{"compound": "wurtzite ZnSe", "space_group": "P63mc", "observed": "ZnSe (F-43m): formation enthalpy -163 kJ/mol (298 K)", "method": "PBEsol", "formation energy [eV per atom]": -0.67}
{"compound": "GeBiSbTe4", "space_group": "Cm", "method": "LDA", "remark": "doubtful: it includes the strain energy of another functional's geometry", "formation energy [eV per atom]": -0.13}
{"compound": "AlF4K", "space_group": "I-4m2, #119", "method": "SevenNet-0 (machine-learned potential)", "formation energy [eV per atom]": -3.24}
{"compound": "orthorhombic PtSi", "observed": "formation enthalpy -120 kJ/mol (298.15 K)", "method": "PBEsol", "remark": "doubtful: it includes the strain energy of another functional's geometry", "formation energy [eV per atom]": -0.73}
{"compound": "SiTa2", "space_group": "I4/mcm, #140", "observed": "formation enthalpy -30.7 kcal/mol (tetragonal)", "method": "PBE", "remark": "doubtful: it includes the strain energy of another functional's geometry", "formation energy [eV per atom]": -0.55}
{"compound": "rock-salt TiC", "space_group": "Fm-3m", "observed": "formation enthalpy -183.4 kJ/mol (298 K)", "method": "PBE", "remark": "doubtful: it includes the strain energy of another functional's geometry", "formation energy [eV per atom]": -0.88}
{"compound": "Ni2O4Si", "space_group": "Fd-3m, #227", "observed": "formation enthalpy -1390 kJ/mol (powder, 298.15 K)", "method": "PW91", "remark": "doubtful: it includes the strain energy of another functional's geometry", "formation energy [eV per atom]": -1.51}
{"compound": "Pd2Au3Ag", "space_group": "C2/m", "method": "r2SCAN", "formation energy [eV per atom]": -0.09}
{"compound": "Ni3Al4", "space_group": "C2/m", "method": "PBE", "remark": "doubtful: it includes the strain energy of another functional's geometry", "formation energy [eV per atom]": -0.38}
{"compound": "NbO4W", "space_group": "I-4m2, #119", "method": "RPBE", "remark": "doubtful: it includes the strain energy of another functional's geometry", "formation energy [eV per atom]": -2.01}
{"compound": "MoSSe", "space_group": "P-3m1, #164", "system": "ultrathin sheet, 1L", "method": "PBE+D3(BJ)", "formation energy [eV per atom]": -0.73}
{"compound": "Hf2ZrGeSi2N8", "space_group": "C2", "method": "PBEsol", "formation energy [eV per atom]": -1.12}
{"compound": "ZrTiSi2", "space_group": "Pmn21", "method": "LDA", "formation energy [eV per atom]": -0.91}
{"compound": "hexagonal GaS", "system": "ultrathin sheet, 1L", "method": "PBE+D3(BJ)", "formation energy [eV per atom]": -0.67}
{"compound": "As2BrClHf4O4", "space_group": "P1, #1", "method": "LDA", "remark": "doubtful: it includes the strain energy of another functional's geometry", "formation energy [eV per atom]": -2.47}
{"compound": "WMoS4", "system": "sheet", "method": "TPSS", "remark": "doubtful: it includes the strain energy of another functional's geometry", "formation energy [eV per atom]": -0.84}
{"compound": "C3Ge2Si6Sn", "space_group": "Cm, #8", "method": "PET-OMat-S (machine-learned potential)", "formation energy [eV per atom]": 0.35}
{"compound": "rock-salt HfN", "space_group": "Fm-3m", "observed": "formation enthalpy -88.2 kcal/mol (B1, 298 K)", "method": "PBEsol", "formation energy [eV per atom]": -1.98}
{"compound": "Sr2MoRuO6", "space_group": "I4/m", "method": "PBE", "formation energy [eV per atom]": -2.16}
{"compound": "Ag3Ir", "space_group": "Pm-3m, #221", "method": "MACE-MPA-0 (machine-learned potential)", "formation energy [eV per atom]": 0.38}
{"compound": "monoclinic Ag2Te", "observed": "formation enthalpy -37.2 kJ/mol (298 K)", "method": "SevenNet-l3i5 (machine-learned potential)", "formation energy [eV per atom]": -0.06}
{"compound": "Ge2SbScSe5", "space_group": "P3m1, #156", "method": "PET-OMat-S (machine-learned potential)", "remark": "doubtful: it includes the strain energy of another functional's geometry", "formation energy [eV per atom]": -0.62}
{"compound": "CaSr", "space_group": "P4/mmm, #123", "method": "PBE", "formation energy [eV per atom]": 0.01}
{"compound": "PdSSe3Ta2Te2", "system": "ultrathin sheet", "method": "PBEsol", "remark": "doubtful: it includes the strain energy of another functional's geometry", "formation energy [eV per atom]": -0.59}
{"compound": "InCu3O2", "space_group": "P2", "method": "SevenNet-l3i5 (machine-learned potential)", "remark": "doubtful: it relaxed to a cell whose proportions differ from the given one's by over 8%", "formation energy [eV per atom]": -0.46}
{"compound": "NbS3SeSn", "space_group": "Cm, #8", "method": "optB88-vdW", "remark": "doubtful: it includes the strain energy of another functional's geometry", "formation energy [eV per atom]": -0.80}
{"compound": "PbSe2Sn", "space_group": "R-3m, #166", "method": "PBEsol", "formation energy [eV per atom]": -0.49}
{"compound": "CaCo2O4", "space_group": "Cmcm, #63", "method": "r2SCAN+rVV10", "formation energy [eV per atom]": -1.86}
{"compound": "AlSb", "space_group": "R-3m, #166", "system": "ultrathin sheet, 1L", "method": "MACE-MPA-0 (machine-learned potential)", "remark": "doubtful: it includes the strain energy of another functional's geometry", "formation energy [eV per atom]": 0.18}
{"compound": "In3Se2S", "space_group": "Cm", "method": "rev-vdW-DF2", "formation energy [eV per atom]": -0.52}
{"compound": "PSi", "system": "ultrathin sheet", "method": "PBE", "formation energy [eV per atom]": -0.17}
{"compound": "Al3BP4", "space_group": "Cc, #9", "method": "r2SCAN", "formation energy [eV per atom]": -0.52}